Computed values

| formula | symmetry | case | method | remark | top optical phonon [cm-1] | measured |
|---|---|---|---|---|---|---|
| alpha-NiS | - | +2.4% equibiaxial strain in (0001), other strain components zero | PBEsol | without LO-TO splitting | 268 | unstrained NiS (R3m): highest zone-centre phonon 370 cm⁻¹ (Raman) |
| monoclinic ordered Sb2S1.5Te1.5 | C2/m, no. 12 | - | PET-OMat-S+D3(BJ) (machine-learned potential) | without LO-TO splitting | 244 | - |
| monoclinic O6Si2Sn | C2, no. 5 | - | PET-MAD-S 1.6 (machine-learned potential) | without LO-TO splitting | 1065 | - |
| AlInO3 | - | nanosheet | PET-OMat-S (machine-learned potential) | without LO-TO splitting | 668 | - |